[r2SCAN and r2SCAN+rVV10] Bi2Se3 (space group P-3m1, no. 164): static dielectric constant = 49; vs measured: Bi2Se3 (rhombohedral tetradymite, R-3m): static permittivity = 113 (in the basal plane)
[r2SCAN and r2SCAN+rVV10] Mg2P2Se6 (space group C2/m, no. 12): static dielectric constant = 8
[r²SCAN] Pb2As3O6Br (space group P2_1/m, no. 11): static dielectric constant = 26
[r2SCAN+U and HSE06] Rb2Nb6VCl18 (space group R-3, no. 148): static dielectric constant = 7